crystal; symmetry; system; experimental value; theory; remark; result
Cu3AlTe4; I-42m, No. 121; -; -; r²SCAN; -; "lattice parameter a 5.909 Å; c-axis length 11.99 Å"
Cu2HgSnS2Te2; Fmm2, No. 42; substitutional Ga impurity at the Hg site, 1 out of 4; -; r²SCAN; -; "lattice parameter a 8.474 Å; lattice parameter b 8.326 Å; c-axis length 11.52 Å; mean dopant–neighbour distance over the 4 closest atoms 2.479 Å; relative change in mean atomic volume -0.947 %"
NiAgCu2In2; P3m1, No. 156; substitutional Pd impurity at the Ag site, 1 out of 6; -; r²SCAN; -; "lattice parameter a 4.427 Å; c-axis length 5.393 Å; mean dopant–neighbour distance over the 14 closest atoms 2.868 Å; relative change in mean atomic volume -0.517 %"
WRh3; P6_3/mmc, No. 194; substitutional Pd impurity at the Rh site, 1 out of 18; -; r²SCAN; -; "lattice parameter a 5.473 Å; c-axis length 4.347 Å; mean dopant–neighbour distance over the 12 closest atoms 2.726 Å; relative change in mean atomic volume 0.318 %"
Cd2Zn4S3Te3; P3m1; -; -; HSE; -; "lattice parameter a 4.191 Å; c-axis length 20.69 Å"
CsMnAs; P4/nmm, No. 129; substitutional Li impurity at the Mn site, 1 out of 8; -; GGA-PBEsol; doubtful: the cell's symmetry or starting geometry may have kept it from a lower structure; "lattice parameter a 4.176 Å; c-axis length 12.03 Å; relative change in mean atomic volume 0.791 %"
Np; Pnma, No. 62; -; a = 6.663, b = 4.723, c = 4.887 Å (diffraction, on the paper's own axes), density = 20.4 g/cm³ (orthorhombic); r²SCAN; -; "lattice parameter a 6.584 Å; lattice parameter b 4.631 Å; c-axis length 4.768 Å; density 21.66 g/cc; average nearest-neighbor distance 2.448 Å; minimum distance between any two atoms 2.448 Å"
α-SrSiO3; -; substitutional Ga impurity at the Si site (site 2 of 2), 1 out of 6; -; r²SCAN; -; "lattice parameter a 12.43 Å; lattice parameter b 7.227 Å; c-axis length 10.91 Å; mean dopant–neighbour distance over the 4 closest atoms 1.830 Å; relative change in mean atomic volume 1.902 %"
Sr4PSe2; P2_1/m, No. 11; substitutional Sb impurity at the P site, 1 out of 4; -; r²SCAN; -; "lattice parameter a 4.404 Å; lattice parameter b 14.80 Å; c-axis length 7.525 Å; mean dopant–neighbour distance over the 6 closest atoms 3.367 Å; relative change in mean atomic volume 2.343 %"
ilmenite-type LiNbO3; -; substitutional Se impurity at the O site, 1 out of 24; -; r²SCAN; -; "lattice parameter a 5.275 Å; c-axis length 14.75 Å; mean dopant–neighbour distance over the 4 closest atoms 2.546 Å; relative change in mean atomic volume 6.545 %"
rhombohedral In2O3; -; -; a = 5.487, c = 14.51 Å (α, corundum), density = 7.311 g/cm³ (hexagonal); r²SCAN; -; "lattice parameter a 5.519 Å; c-axis length 14.59 Å; density 7.189 g/cc; average nearest-neighbor distance 2.134 Å; average distance from In to its 6 nearest neighbors 2.198 Å"
Ca2Pt3PdZn4; P-4m2; Li substituting for Zn (site 2 of 3), 1 in 16; -; r²SCAN; -; "lattice parameter a 4.154 Å; c-axis length 10.65 Å; mean dopant–neighbour distance over the 4 closest atoms 2.578 Å; relative change in mean atomic volume -0.222 %"
ilmenite-type ZnGeO3; R-3; Cd substituting for Zn, 1 in 8; -; r²SCAN; -; "lattice parameter a 5.000 Å; c-axis length 14.01 Å; mean dopant–neighbour distance over the 3 closest atoms 2.145 Å; relative change in mean atomic volume 2.060 %"
CoCuAl; P3m1; Pt substituting for Cu, 11.1% Pt; -; GGA-PBEsol; -; "lattice parameter a 2.639 Å; c-axis length 6.011 Å; mean dopant–neighbour distance over the 12 closest atoms 2.623 Å; relative change in mean atomic volume 1.212 %"
Mg2Zn2SeTe3; P1, No. 1; -; -; r²SCAN; -; "lattice parameter a 4.354 Å; lattice parameter b 7.525 Å; c-axis length 7.611 Å"
RuRh2; P-3m1; -; -; r²SCAN; -; "lattice parameter a 2.682 Å; c-axis length 6.574 Å; density 12.44 g/cc; average nearest-neighbor distance 2.653 Å; minimum distance between any two atoms 2.653 Å"
LaZnSi; I4_1md, No. 109; -; -; r²SCAN; -; "lattice parameter a 4.289 Å; c-axis length 14.67 Å"
Pb5SSe3Te; Cm; -; -; HSE; -; "lattice parameter a 14.52 Å; lattice parameter b 4.379 Å; c-axis length 10.76 Å; density 7.987 g/cc; average nearest-neighbor distance 3.034 Å; β angle of the conventional unit cell 119.5 deg"
UAsSb; P4/nmm, No. 129; substitutional Sn impurity at the As site, 1 out of 8; -; GGA-PBEsol; -; "lattice parameter a 4.112 Å; c-axis length 8.211 Å; mean dopant–neighbour distance over the 5 closest atoms 2.943 Å; relative change in mean atomic volume 1.572 %"
khatyrkite (Al2Cu); -; substitutional Sb impurity at the Al site, 3.12% Sb-doped; -; r²SCAN; -; "lattice parameter a 6.006 Å; c-axis length 4.860 Å; mean dopant–neighbour distance over the 15 closest atoms 3.002 Å; relative change in mean atomic volume 1.465 %"
W2Cr2CN3; P-6m2, No. 187; substitutional Mo impurity at the W site, 5.56% Mo-doped; -; r²SCAN; -; "lattice parameter a 2.792 Å; c-axis length 10.91 Å; mean dopant–neighbour distance over the 6 closest atoms 2.171 Å; relative change in mean atomic volume -0.060 %"
Zr5C3Sn2; C2/m, No. 12; substitutional S impurity at the C site (site 2 of 2), 1 out of 9; -; r²SCAN; -; "lattice parameter a 5.893 Å; lattice parameter b 3.402 Å; c-axis length 17.48 Å; mean dopant–neighbour distance over the 6 closest atoms 2.498 Å; relative change in mean atomic volume 1.905 %"
Hf4AlP; P4/mcc; Y substituting for Hf, 1 in 16; -; r²SCAN; -; "lattice parameter a 6.578 Å; c-axis length 5.314 Å; mean dopant–neighbour distance over the 5 closest atoms 2.888 Å; relative change in mean atomic volume 1.746 %"
Rb3LuF6; C2/m, No. 12; -; -; HSE; -; "lattice parameter a 11.41 Å; lattice parameter b 6.662 Å; c-axis length 6.718 Å; density 4.277 g/cc; average nearest-neighbor distance 2.334 Å; β angle of the conventional unit cell 124.0 deg"
Ti2RhGa3; P6_3/mmc, No. 194; -; -; r²SCAN; -; "lattice parameter a 4.301 Å; c-axis length 11.41 Å"
Lu2Si2O7; C2/m; Se substituting for O (site 3 of 3), 1 in 28; -; HSE; -; "lattice parameter a 6.802 Å; lattice parameter b 9.083 Å; c-axis length 4.732 Å; average distance from the dopant site to its nearest neighbor 2.181 Å; relative change in mean atomic volume 2.751 %"
BaRh2In; R-3m, No. 166; -; -; r²SCAN; -; "lattice parameter a 4.656 Å; c-axis length 16.59 Å; density 7.325 g/cc; average nearest-neighbor distance 2.758 Å; average distance from Ba to its 2 nearest neighbors 2.950 Å"
ZrNbO4F; P222_1, No. 17; substitutional Cl impurity at the O site (next to 1 Nb), 1 out of 16; -; r²SCAN; -; "lattice parameter a 4.268 Å; lattice parameter b 6.210 Å; c-axis length 7.299 Å; average distance from the dopant site to its nearest neighbor 2.409 Å; relative change in mean atomic volume 3.655 %"
Zn5Se3Te2; R3m, No. 160; -; -; r²SCAN; -; "lattice parameter a 4.139 Å; c-axis length 50.59 Å"
MgLa2MnO6; R-3, No. 148; substitutional Li impurity at the Mg site, 1 out of 4; -; r²SCAN; -; "lattice parameter a 5.501 Å; c-axis length 13.23 Å; mean dopant–neighbour distance over the 6 closest atoms 2.038 Å; relative change in mean atomic volume -0.723 %"
wurtz-stannite Ag2CdSiS4; -; substitutional Bi impurity at the Si site, 1 out of 4; -; HSE; -; "lattice parameter a 7.852 Å; lattice parameter b 7.143 Å; c-axis length 6.676 Å; mean dopant–neighbour distance over the 4 closest atoms 2.574 Å; relative change in mean atomic volume 3.939 %"
YSc4AlN6; Pmmm, No. 47; substitutional Mg impurity at the Sc site (site 2 of 2), 1 out of 8; -; r²SCAN; -; "lattice parameter a 3.167 Å; lattice parameter b 4.556 Å; c-axis length 9.532 Å; mean dopant–neighbour distance over the 6 closest atoms 2.240 Å; relative change in mean atomic volume -0.764 %"